Simulation summary

compound; symmetry; method; result; lab value
US4Cl; P-1; r²SCAN+rVV10; largest spin moment within a sphere 1.24 μB; -
Sr2Rh4PtB4; Fmmm; DFT-r2SCAN; "colour CIELAB (L*) 76; colour CIELAB (a*) 4; colour CIELAB (b*) 10; colour CIELAB (C*) 11"; -
FeNi5Pd12; Cmmm; DFT-r2SCAN; "magnetisation 0.57 T; spin polarisation at Fermi level -69 %"; -
SnNbS2; P63/mmc; DFT-r2SCAN; "field gradient Vzz (S) 1.80 ×10²¹ V/m²; field gradient's asymmetry (S) 0.00; quadrupole coupling size (S) 3.03 MHz; highest NQR line (S) 1.51 MHz"; -
C11H10ClN3O; P-1; r²SCAN+rVV10; "quadrupole coupling size (Cl) 68.9 MHz; highest NQR line (Cl) 34.5 MHz"; -
Mg2ZnMoO6; R3; DFT-r2SCAN; "nearest neighbours (Mo–O) 1.81 Å; nearest neighbours (Zn–O) 1.90 Å; nearest neighbours (Mg–O) 2.01 Å"; -
LaPd2Bi; P63/mmc; DFT-r2SCAN; "unscreened plasma energy of free electrons 3.91 eV; least unscreened plasma energy over polarisations 3.26 eV; lowest plasmon 12.18 eV; sunlight absorbed by an opaque piece 48 %; daylight through a 10 nm film 43 %; width of hyperbolic range 0.00 eV"; -
Ba2PtCu6Ga; R-3m; DFT-r2SCAN; "permittivity at 633 nm (ε1) -6.1; permittivity at 633 nm (ε2) 16"; -
AgAu6Ga; Amm2; DFT-r2SCAN; states at Fermi level with spin-orbit coupling 0.27 per eV per atom; -
Ag4GaAl3; C2/m; DFT-r2SCAN; "plasma frequency 7.44 eV; rms Fermi velocity 10.6 ×10⁵ m/s; resistivity times mean free path 9.78 ×10⁻¹⁶ Ω m²; lowest plasma frequency 6.30 eV; highest plasma frequency 8.15 eV; resistivity times mean free path along best axis 8.20 ×10⁻¹⁶ Ω m²"; -
Cu3AuZn6; P21/m; DFT-r2SCAN; "plasma frequency 7.58 eV; rms Fermi velocity 10.9 ×10⁵ m/s; resistivity times mean free path 9.78 ×10⁻¹⁶ Ω m²; lowest plasma frequency 6.80 eV; highest plasma frequency 8.39 eV; resistivity times mean free path along best axis 8.12 ×10⁻¹⁶ Ω m²"; -
SrCeAs2; P63/mmc; r²SCAN+rVV10; theoretical least direct gap 0.70 eV; -
ZnV2O6 (zinc metavanadate); C2/c; DFT-r2SCAN; "electron density of states mass 5.5 m_e; effective density of conduction states at 300 K 3.3e+20 per cm³; distance to the next conduction band 0.00 eV; hole mass 2.0 m_e; hole density of states mass 3.3 m_e; effective density of valence states at 300 K 1.5e+20 per cm³"; -
K2MgHfTe4; P2/m; r²SCAN+rVV10; mean electron effective mass 0.44 m_e; -
CeRh2; Fd-3m; DFT-r2SCAN; bulk modulus 146 GPa; bulk modulus 70 GPa (MgCu2 type)
Li2HgZnF8; C2/m; DFT-HSE06; theoretical band gap 0.0 eV; -
CuPtTaO6; P42nm; r²SCAN+U; "plasma frequency 1.66 eV; rms Fermi velocity 2.13 ×10⁵ m/s; resistivity times mean free path 40.3 ×10⁻¹⁶ Ω m²; lowest plasma frequency 0.30 eV; highest plasma frequency 2.02 eV; resistivity times mean free path along best axis 27.3 ×10⁻¹⁶ Ω m²"; -
Y6P5F; C2/m; DFT-r2SCAN; "shear modulus 54.8 GPa; Young's modulus 135 GPa; Poisson ratio 0.23; density 4.45 g/cm³; hydrostatic bulk modulus 83.2 GPa; universal anisotropy index 0.19"; -
SrPd2Al9; P6/mmm; DFT-r2SCAN; resistivity times mean free path along worst axis 21.1 ×10⁻¹⁶ Ω m²; -
Cs3GaAs2; P21/c; r²SCAN+rVV10; "electrons per atom (filled shells, Cs 5p) 5.9; band centre from the valence band top (filled shells, Cs 5p) -9.56 eV; electrons per atom (filled shells, Ga 4s) 1.1; band centre from the valence band top (filled shells, Ga 4s) -6.45 eV; electrons per atom (filled shells, Ga 4p) 2.0; electrons per atom (filled shells, As 4s) 1.6"; -
K4ScPu3O8; R-3m; DFT-r2SCAN; site moments (Pu) 4.36 μB; -
SrCa5; P4/mmm; DFT-r2SCAN; "field gradient Vzz (Sr) -1.32 ×10²¹ V/m²; field gradient's asymmetry (Sr) 0.00; quadrupole coupling size (Sr) 9.70 MHz; highest NQR line (Sr) 1.62 MHz"; -
Ca3Ag8In; R3m; DFT-r2SCAN; "elastic constant (C11) 103 GPa; elastic constant (C12) 51.2 GPa; elastic constant (C13) 45.4 GPa; elastic constant (C33) 104 GPa; elastic constant (C44) 19.2 GPa; elastic constant (C14) -5.6 GPa"; -
PdAu3I8; C2/m; r²SCAN+rVV10; "states at the Fermi level per eV per atom of its element (Pd 4d) 0.082; states at the Fermi level per eV per atom of its element (Au 5d) 0.49; states at the Fermi level per eV per atom of its element (I 5p) 0.52"; -
LiLa4CoO8; Cmmm; r²SCAN+U; Curie Weiss temperature -28 K; -
C15H11IO4; P-1; r²SCAN+rVV10; "electrons per atom (filled shells, I 5p) 4.9; band centre from the valence band top (filled shells, I 5p) -1.54 eV"; -
ZrSnSe4; Imm2; r²SCAN+rVV10; formation energy -0.9 eV/atom; -
Cs2AgPdF6; Fm-3m; DFT-r2SCAN; "unscreened plasma energy of free electrons 1.78 eV; lowest plasmon 1.03 eV; width of clear window above plasmon 0.10 eV; sunlight absorbed by an opaque piece 77 %; daylight through a 10 nm film 76 %; mean interband ε2 from 800 to 2500 nm 1.3"; -
MgSe (magnesium selenide); P63/m; r²SCAN+rVV10; "shear modulus 10.4 GPa; Young's modulus 28.4 GPa; Poisson ratio 0.37; density 2.73 g/cm³; hydrostatic bulk modulus 36.9 GPa; universal anisotropy index 0.14"; "MgSe (Fm-3m): bulk modulus 62.8 GPa (powder, energy-dispersive X-ray diffraction under pressure); MgSe (phase not stated): density 4.21 g/cm³"
BaMgCu2Si2; P-3m1; DFT-r2SCAN; "unscreened plasma energy of free electrons 4.58 eV; least unscreened plasma energy over polarisations 3.71 eV; lowest plasmon 12.38 eV; sunlight absorbed by an opaque piece 50 %; daylight through a 10 nm film 39 %; width of hyperbolic range 0.00 eV"; -
BaCaGeS4; P21/m; r²SCAN+rVV10; volume 25 Å³/atom; -
MgTiIrIn; P4mm; DFT-r2SCAN; "quadrupole coupling size (Ti) 17.5 MHz; highest NQR line (Ti) 3.75 MHz; field gradient Vzz (In) 0.88 ×10²¹ V/m²; field gradient's asymmetry (In) 0.00; quadrupole coupling size (In) 16.4 MHz; highest NQR line (In) 2.73 MHz"; -